compound & space group & case & experiment & functional & remark & result \\
\hline
NbNi2As3 & P-3m1, #164 & - & - & r²SCAN+rVV10 & - & net moment 0.0 μB per atom \\
K18BiP5 & Cm, #8 & - & - & r²SCAN+rVV10 & - & density 2.07 g/cm³; energy above competing phases 8 meV/atom; cohesive energy 1.92 eV/atom \\
AuGaZrO4 & P2/c & - & - & r2SCAN meta-GGA & - & volume 13 Å³ per atom \\
NaSrGeRuO6 & P4/nmm, #129 & - & - & r2SCAN meta-GGA & - & energy of formation -1.9 eV per atom \\
CaZrO & R3m & - & - & r2SCAN meta-GGA & the magnetic order is undecided & net moment 0.0 μB per atom \\
ZnSnS & Pmm2, #25 & spin polarisation off & - & r²SCAN+rVV10 & - & energy of formation -0.5 eV per atom \\
Ta3SiBi2 & Cm & - & - & r²SCAN+rVV10 & - & volume 23 Å³ per atom \\
S & C2, #5 & - & - & DD-RSH-CAM & - & calculated excess of the least direct gap over the band gap by DD-RSH-CAM 0.06 eV \\
PIO4 & I-4, #82 & - & - & HSE06 hybrid DFT & - & calculated band gap 3.6 eV \\
Sr4HfTiO8 & Cmmm, #65 & - & - & r²SCAN, harmonic & - & lowest optical phonon at Γ (negative if imaginary) by r2SCAN -52 cm⁻¹; highest phonon at Γ without the LO shift by r2SCAN 848 cm⁻¹; lowest phonon among the waves that double the cell (negative if imaginary) by r2SCAN -53 cm⁻¹; most imaginary phonon (negative, or 0 if there is none) by r2SCAN -53 cm⁻¹; top of the phonon spectrum by r2SCAN 848 cm⁻¹ \\
SrCu(SO3)2 & C2/c & - & - & r2SCAN meta-GGA & - & net moment 0.0 μB per atom \\
HgZn3Se3S & R3m & - & - & r2SCAN meta-GGA & - & net moment 0.0 μB per atom \\
Cr5O12 & R-3c, #167 & - & - & r²SCAN+U & - & density 2.94 g/cm³; energy above competing phases -5 meV/atom \\
Cu4VO4 & I-4m2, #119 & - & - & r²SCAN+U & - & density 4.52 g/cm³; energy above competing phases 154 meV/atom \\
FeO2 & P42/mnm & - & - & r2SCAN meta-GGA & - & energy of formation -1.4 eV per atom \\
V3PdSb3 & Cm & - & - & r²SCAN+rVV10 & - & density 7.25 g/cm³; cohesive energy 4.20 eV/atom; states at Fermi level 0.447 per eV per atom \\
HfMnZn2 & P3m1, #156 & - & - & r2SCAN meta-GGA & - & energy of formation -0.2 eV per atom \\
ZnHf2O5 & P63/mmc, #194 & - & - & r2SCAN meta-GGA & - & volume 13 Å³ per atom \\
ZrFeBi & F-43m, #216 & - & - & GGA-PBEsol & - & volume 20 Å³ per atom \\
CaTaWC & P4/nmm, #129 & - & - & r2SCAN meta-GGA & - & density 10.18 g/cm³; energy above competing phases 350 meV/atom; cohesive energy 6.40 eV/atom; states at Fermi level 0.59 per eV per atom \\
ScAg3GaBi3 & Cm, #8 & - & - & r²SCAN+rVV10 & - & energy of formation -0.2 eV per atom \\
monoclinic Cr3S4 & - & - & formation enthalpy -599.2 kJ/mol (brezinaite, 298.15 K) & r2SCAN meta-GGA & - & energy of formation -1.0 eV per atom \\
Al2SiO5 & Imm2 & - & Al2SiO5 (P-1): volume 9.19 Å³/atom (diffraction) & r2SCAN meta-GGA & - & volume 11 Å³ per atom \\
alpha-Ga2O3 (10-11) surface & R-3c, #167 & - & - & r2SCAN meta-GGA & - & surface energy 1.6 J/m² \\
L10 NiCu & - & u: 4.0, double counting: fixed, bands: r2scan, kelvin: 600 & - & r²SCAN+DMFT at 600 K with U = 4 eV and a fixed double counting & - & magnetic ions' share of the states at the poorer edge of the gap by DMFT, taken as 0 if there is no gap or a wide band sets it 0.00 % \\
Ni3GeS5 & Pmn21, #31 & - & - & r²SCAN+rVV10 & - & energy of formation -0.4 eV per atom \\
NbSbSe4 & P3 & - & - & r²SCAN+rVV10 & - & volume 26 Å³ per atom \\
FeScAlCrTe6 & P-1 & - & - & r²SCAN+rVV10 & the magnetic order is undecided & largest atomic moment 3.42 μB; magnetisation 0.12 T; lead of parallel spins over the best other order -182 meV per magnetic atom \\
MgMnSiO4 & Pnma, #62 & - & - & r²SCAN+U+rVV10 & - & net moment 0.0 μB per atom \\
Ti3MoN5 & P-1 & - & - & r2SCAN meta-GGA & - & energy of formation -1.5 eV per atom \\
Li2CoO2 & Ibca & - & - & r²SCAN+U & - & net moment 0.0 μB per atom \\
Tl4Ca3O9 & Cm, #8 & - & - & r2SCAN meta-GGA & - & energy of formation -1.7 eV per atom \\